[PBE+D3(BJ)] 4H-CdI2 (P63mc, No. 186), I-site Te (TeI) (site 1 of 2), 1 in 16 (remark: doubtful): net spin magnetic moment per cell = 1 μ_B
[PBE] corundum-type Ti2O3 (R-3c): heat of formation = -2.9 eV per atom [measured: formation enthalpy -1520.9 kJ/mol (β, 298 K)]
[optB88-vdW] YHg (Pm-3m, No. 221): density of electronic states g(E) within roughly 0.2 eV on either side of the Fermi level = 1.218 states/eV per atom, Fermi velocity averaged over the Fermi surface = 3.049 10⁵ m/s
[PBE] Li3InGa (R3m) (remark: doubtful: it includes the strain energy of another functional's geometry): heat of formation = -0.3 eV per atom
[PBEsol] CsRbPdCl6 (F-43m, No. 216): transverse wave speed cT in a polycrystalline solid = 1.413 km/s, Debye characteristic temperature from elastic data = 154.1 K
[PET-MAD-S 1.6 (machine-learned potential)] ZnSiBi2 (R3m, No. 160): lowest optical phonon frequency at Γ (imaginary shown as negative) = 35.95 cm^-1
[LDA] ScZnInO4 (R3m, No. 160), O-site N (NO) (next to 1 Sc and 3 Zn), 1 in 16: net spin magnetic moment per cell = 1 μ_B, largest local spin magnetic moment μ_spin = 0.592 μ_B
[PBEsol] beta-Ga2O3 (C2/m, No. 12), (1 0 0) slab, 11.9 Å film: E_vac − E_VBM = 7.1 eV
[PBEsol] Ti2SiGe, thin (010)-oriented layer, about 7 Å thick (on the ordered crystal's own axes), with Pb for the outermost Ge: calculated energy gap = 0.0 eV
[LDA] Sn4S5Se3 (P3m1, No. 156): calculated largest gap near EF = 0.424 eV, calculated energy of the lowest unoccupied state relative to the highest occupied state = 0.424 eV [measured: SnS1.25Se0.75 (alloy, P-3m1): optical gap 1.71 eV (300 K, piezoreflectance)]
[HSE06@PBE] sphalerite (ZnS), (1 1 0) slab, 17.1 Å film: calculated minimum direct band gap = 3.529 eV [measured: bulk ZnS (cubic, F-43m): band gap 3.68 eV (298 K)]
[PW91] wolframite InTaO4, (0 1 0) slab, 11.6 Å film: CBM depth below vacuum = 4.2 eV
[LDA] body-centered cubic Mo, (0 0 1) slab, 7.9 Å film: work function = 4.3 eV [measured: work function 4.5 eV (single crystal, (001) face, thermionic emission)]
[MACE-MPA-0 (machine-learned potential)] PtNiGeSi (P21/m, No. 11), (0 1 0) slab, 7.2 Å film: surface energy γ = 1.3 J/m2
[PBE] Ga3AlP4 (Pmm2): calculated largest gap near EF = 1.627 eV, calculated energy of the lowest unoccupied state relative to the highest occupied state = 1.627 eV
[PBE+rVV10L] AuCu2Sn (Ama2, No. 40) (remark: doubtful: it includes the strain energy of another functional's geometry): heat of formation = 0.0 eV per atom